tetragonal Zr$_{2}$TiHfO$_{8}$ [P$\bar{4}$2m], -1.5% uniaxial strain along [001] by DFT-PBE -> a-axis lattice constant 5.123 Å, lattice constant c 5.012 Å, ρ 6.775 g/cm³, ⟨d$_{NN}$⟩ 1.994 Å, distance from oxygen to the closest atom in its first coordination shell 1.868 Å, maximum first-shell bond length around oxygen 2.126 Å
tetragonal CuCeSrO$_{4}$ [I4mm], at 15 GPa by DFT-PBE -> a-axis lattice constant 3.654 Å, lattice constant c 12.63 Å, ρ 6.997 g/cm³, ⟨d$_{NN}$⟩ 2.050 Å, distance from oxygen to the closest atom in its first coordination shell 1.838 Å, maximum first-shell bond length around oxygen 2.329 Å
AlInGa2S6 [R3], +1.2% biaxial strain in the (0001) plane by DFT-PBEsol -> a-axis lattice constant 6.299 Å, lattice constant c 16.64 Å, ρ 4.125 g/cm³, ⟨d$_{NN}$⟩ 2.428 Å, distance from indium to the closest atom in its first coordination shell 2.540 Å, maximum first-shell bond length around indium 2.697 Å
rhombohedral RuTiO$_{3}$ [R3c], -3% biaxial strain in the (0001) plane by DFT-r2SCAN -> a-axis lattice constant 4.734 Å, lattice constant c 15.49 Å, ρ 6.528 g/cm³, ⟨d$_{NN}$⟩ 1.961 Å, distance from oxygen to the closest atom in its first coordination shell 1.942 Å, maximum first-shell bond length around oxygen 2.097 Å
Cs2PtCl6 [Fm-3m] by DFT-PBE -> a-axis lattice constant 10.58 Å, ρ 3.774 g/cm³, ⟨d$_{NN}$⟩ 2.664 Å; vs experiment: a = 10.19 Å (powder), density = 4.197 g/cm³
SrZrO3 [Pm-3m], at 20 GPa by DFT-PBEsol -> a-axis lattice constant 4.000 Å, ρ 5.884 g/cm³, ⟨d$_{NN}$⟩ 2.166 Å, mean Zr-site bond distance (CN = 6) 2.000 Å; vs experiment: SrZrO3 (cubic perovskite, Pm-3m) at ambient pressure: a = 4.154 Å (high-temperature phase, stable above 1360 K), density = 5.48 g/cm³ (pycnometry)
trigonal Ga$_{4}$SeS$_{3}$ [P3m1] by PBE+D3(BJ) -> a-axis lattice constant 3.633 Å, lattice constant c 15.54 Å, ρ 4.245 g/cm³, ⟨d$_{NN}$⟩ 2.375 Å, distance from sulfur to the closest atom in its first coordination shell 2.353 Å, maximum first-shell bond length around sulfur 2.355 Å
KBiZr2O6 [Pmm2], at 2.5 GPa by DFT-PBE -> a-axis lattice constant 4.117 Å, lattice parameter b 8.369 Å, lattice constant c 4.216 Å, ρ 6.019 g/cm³, ⟨d$_{NN}$⟩ 2.150 Å, distance from oxygen to the closest atom in its first coordination shell 1.985 Å
2H-WSSe [P6$_{3}$mc] by PBE+D3(BJ) -> a-axis lattice constant 3.216 Å, lattice constant c 12.44 Å, ρ 8.794 g/cm³, ⟨d$_{NN}$⟩ 2.452 Å
orthorhombic LiO$_{3}$Cl [Pnma] by DFT-PBEsol (remark: doubtful) -> a-axis lattice constant 8.020 Å, lattice parameter b 5.847 Å, lattice constant c 5.083 Å, mean Li-site bond distance (CN = 9) 2.471 Å
orthorhombic tantala [Pmmn] by DFT-PBEsol -> a-axis lattice constant 3.838 Å, lattice parameter b 12.99 Å, lattice constant c 3.869 Å, ρ 7.606 g/cm³, maximum first-shell bond length around tantalum 2.193 Å; vs experiment: Ta2O5 (rhombic): density = 8.2 g/cm³
trigonal Nb$_{3}$WS$_{7}$Se [P3m1], +0.5% biaxial strain in the (0001) plane by PBE+D3(BJ) -> a-axis lattice constant 3.292 Å, lattice constant c 24.09 Å, ρ 5.625 g/cm³, ⟨d$_{NN}$⟩ 2.463 Å, distance from sulfur to the closest atom in its first coordination shell 2.436 Å, maximum first-shell bond length around sulfur 2.465 Å
SiGe3O8 [C2], -0.8% biaxial strain in the (010) plane by DFT-PBE -> a-axis lattice constant 7.127 Å, lattice parameter b 7.203 Å, lattice constant c 7.132 Å, ρ 3.392 g/cm³, ⟨d$_{NN}$⟩ 1.708 Å, distance from silicon to the closest atom in its first coordination shell 1.633 Å
hexagonal WNbS$_{2}$Se$_{2}$ [P$\bar{6}$m2] by PBE+D3(BJ) -> a-axis lattice constant 3.273 Å, lattice constant c 12.39 Å, ρ 7.207 g/cm³, ⟨d$_{NN}$⟩ 2.500 Å, distance from sulfur to the closest atom in its first coordination shell 2.434 Å, maximum first-shell bond length around sulfur 2.434 Å
ZnO [P42/mnm] by DFT-PBEsol -> a-axis lattice constant 5.528 Å, lattice constant c 3.249 Å, ρ 5.446 g/cm³, ⟨d$_{NN}$⟩ 1.942 Å; vs experiment: ZnO (zincite, P63mc): density = 5.6 g/cm³
orthorhombic HgCd$_{2}$MgSe$_{4}$ [Pmm2] by DFT-PBE -> a-axis lattice constant 4.370 Å, lattice parameter b 8.704 Å, lattice constant c 6.159 Å, ρ 5.427 g/cm³, ⟨d$_{NN}$⟩ 2.645 Å, distance from mercury to the closest atom in its first coordination shell 2.705 Å
orthorhombic MoWV$_{2}$S$_{8}$ [Pmm2] by PBE+D3(BJ) -> a-axis lattice constant 3.143 Å, lattice parameter b 11.79 Å, lattice constant c 5.456 Å, ρ 5.240 g/cm³, ⟨d$_{NN}$⟩ 2.353 Å, distance from vanadium to the closest atom in its first coordination shell 2.338 Å
monoclinic GaGeSiO$_{6}$ [P2], +1.5% biaxial strain in the (010) plane by DFT (LDA) -> a-axis lattice constant 5.318 Å, lattice parameter b 5.796 Å, lattice constant c 5.366 Å, ρ 3.039 g/cm³, ⟨d$_{NN}$⟩ 1.666 Å, distance from silicon to the closest atom in its first coordination shell 1.604 Å
rhombohedral SnSi$_{4}$Ge$_{5}$ [R3m] by DFT-PBE -> a-axis lattice constant 4.041 Å, lattice constant c 49.74 Å, ρ 4.207 g/cm³, ⟨d$_{NN}$⟩ 2.450 Å, distance from tin to the closest atom in its first coordination shell 2.572 Å, maximum first-shell bond length around tin 2.616 Å
tetragonal ZrHfSi$_{2}$O$_{8}$ [I$\bar{4}$m2], -3% biaxial strain in the (001) plane by DFT-PBEsol -> a-axis lattice constant 6.392 Å, lattice constant c 6.105 Å, ρ 6.043 g/cm³, ⟨d$_{NN}$⟩ 1.693 Å, distance from silicon to the closest atom in its first coordination shell 1.621 Å, maximum first-shell bond length around silicon 1.622 Å
LaZn2 [P6/mmm], at 3 GPa by DFT-PBEsol -> a-axis lattice constant 4.570 Å, lattice constant c 3.384 Å, ρ 7.314 g/cm³, ⟨d$_{NN}$⟩ 2.804 Å
Sn4S3Se4Te [P3m1], -3% uniaxial strain along [0001] by r²SCAN+D3(BJ) -> a-axis lattice constant 3.803 Å, lattice constant c 24.06 Å, ρ 5.589 g/cm³, ⟨d$_{NN}$⟩ 2.673 Å, distance from sulfur to the closest atom in its first coordination shell 2.610 Å, maximum first-shell bond length around sulfur 2.615 Å
zabuyelite (lithium carbonate) by DFT-PBE -> a-axis lattice constant 8.373 Å, lattice parameter b 5.016 Å, lattice constant c 6.320 Å, ρ 2.025 g/cm³, ⟨d$_{NN}$⟩ 1.500 Å, cell angle beta (conventional cell) 114.1 degrees; vs experiment: a = 8.361, b = 4.977, c = 6.196 Å (298 K, neutron powder diffraction, on the paper's own axes), density = 2.111 g/cm³ (298 K)
tetragonal aluminium vanadate [I$\bar{4}$m2] by DFT-PBE -> a-axis lattice constant 3.697 Å, lattice constant c 9.151 Å, ρ 3.767 g/cm³, ⟨d$_{NN}$⟩ 1.882 Å, distance from vanadium to the closest atom in its first coordination shell 1.879 Å, maximum first-shell bond length around vanadium 1.882 Å
hexagonal Ni$_{8}$GdLuB$_{2}$ [P6/mmm] by PBE+U -> a-axis lattice constant 4.953 Å, lattice constant c 6.946 Å
hexagonal Ca$_{4}$RbAsO$_{3}$ [P$\bar{6}$m2], -1.6% uniaxial strain along [0001] by DFT-PBE -> a-axis lattice constant 7.441 Å, lattice constant c 4.640 Å, ρ 2.751 g/cm³, ⟨d$_{NN}$⟩ 2.396 Å, distance from oxygen to the closest atom in its first coordination shell 2.196 Å, maximum first-shell bond length around oxygen 2.244 Å
hexagonal Pt$_{4}$GeSi [P$\bar{6}$m2], at 6 GPa by DFT-PBE -> a-axis lattice constant 4.152 Å, lattice constant c 6.056 Å, ρ 16.18 g/cm³, ⟨d$_{NN}$⟩ 2.537 Å, average distance from the Pt site to its first coordination shell 2.781 Å
rhombohedral In$_{2}$AsSb [R3m] by DFT-PBEsol -> a-axis lattice constant 4.463 Å, lattice constant c 43.70 Å, ρ 5.635 g/cm³, ⟨d$_{NN}$⟩ 2.699 Å, distance from indium to the closest atom in its first coordination shell 2.633 Å, maximum first-shell bond length around indium 2.828 Å
Ta2Nb3N5 [R-3m] by DFT-PBE -> a-axis lattice constant 3.128 Å, lattice constant c 38.22 Å, ρ 10.93 g/cm³, ⟨d$_{NN}$⟩ 2.198 Å
orthorhombic NbTa$_{2}$Si$_{6}$ [C222], -1.5% biaxial strain in the (001) plane by DFT-r2SCAN -> a-axis lattice constant 4.714 Å, lattice parameter b 8.166 Å, lattice constant c 6.597 Å, ρ 8.152 g/cm³, ⟨d$_{NN}$⟩ 2.568 Å, distance from tantalum to the closest atom in its first coordination shell 2.601 Å
tetragonal ZnCdTe$_{2}$ [P$\bar{4}$m2] by DFT-PBE -> a-axis lattice constant 4.511 Å, lattice constant c 6.440 Å, ρ 5.487 g/cm³, ⟨d$_{NN}$⟩ 2.736 Å, distance from zinc to the closest atom in its first coordination shell 2.699 Å, maximum first-shell bond length around zinc 2.699 Å
trigonal Mo$_{3}$WSe$_{3}$Te$_{5}$ [P3m1] by rev-vdW-DF2 -> a-axis lattice constant 3.443 Å, lattice constant c 27.41 Å, ρ 7.945 g/cm³, ⟨d$_{NN}$⟩ 2.656 Å, distance from tellurium to the closest atom in its first coordination shell 2.715 Å, maximum first-shell bond length around tellurium 2.725 Å